DFT results

| Compound | Space group | Case | lab value | Functional | Remark | Result |
|---|---|---|---|---|---|---|
| SiB6 | Pm-3m | - | a = 4.13 Å (diffraction) | B3LYP | - | unit-cell parameter a 4.138 Å |
| tetraberyllium boride | P4/nmm | - | - | B3LYP | - | C33 310 GPa; C44 168 GPa; C66 122 GPa |
| TlCl | Pm-3m | - | band gap = 3.22 eV (indirect) | B3LYP | - | computed energy band gap 3.59 eV |
| Nb2AlC MAX phase | - | - | bulk modulus = 165 GPa (sound velocities) | HSEsol | - | bulk elastic modulus 191 GPa |
| cadmium tetraphosphide | P21/c | r2SCAN-optimized structure | optical gap = 1.0 eV (monoclinic, polycrystal, 300 K, optical absorption edge) | G0W0 and the Wannier-Mott model, for the lowest exciton, which may be dark or indirect | estimated for the indirect exciton, with the direct one at 1.18 eV, and with the binding by the Wannier–Mott model | computed E_g,opt 1.03 eV |
| forsterite (Mg2SiO4) | Pnma | - | - | DFT (r2SCAN) | - | C33 334 GPa; C44 84.1 GPa; C66 69.7 GPa |
| cesium hydroxide | Cmc21 | - | - | B3LYP | - | computed minimum vertical gap between the valence and conduction bands 4.05 eV |
| YbIn3 | Pm-3m | - | volume = 24.60 Å³/atom (diffraction) | vdW-DF-cx | - | atomic volume 23.8 Å3/atom |
| CsSbSe2 | P21/c | - | - | BLYP | - | formation energy per atom -0.75 eV per atom |
| double perovskite Ca2AlTaO6 | - | - | Ca(Al0.5Ta0.5)O3 (alloy, perovskite, P21/c): static permittivity = 20 (ceramic, microwave frequency) | r2SCAN+D4 | - | static dielectric constant 20.8 |
| half-Heusler ZrCoSb | - | - | longitudinal speed of sound = 5.488 km/s (half-Heusler, ceramic), transverse speed of sound = 3.134 km/s (quoted via Li et al. 2015), Debye temperature = 376 K (polycrystal, 96% dense, from elastic constants, from pulse-echo sound velocities) | OFR2 | - | longitudinal wave velocity v_l 5.64 km/s; transverse sound velocity v_t 3.21 km/s; θ_Debye 401 K |
| cubic Laves phase TaCo2 | - | - | - | HSE06+D3 | - | formation energy per atom -0.01 eV per atom |
| Ni3B | Pnma | - | a = 5.227, b = 6.613, c = 4.39 Å (powder XRD, on the paper's own axes) | hybrid DFT (HSE06) | - | unit-cell parameter a 5.072 Å; lattice parameter b 6.606 Å; lattice parameter c 4.357 Å |
| bismuth thiophosphate | Ibca | - | - | hybrid DFT (HSE06) | - | computed energy band gap 2.47 eV |
| β-cadmium tellurite | - | - | volume = 14.95 Å³/atom (293 K, diffraction) | PBE+D3 | - | atomic volume 15.0 Å3/atom |
| gadolinium gallium garnet | Ia-3d | - | - | B3LYP | - | formation energy per atom -2.73 eV per atom |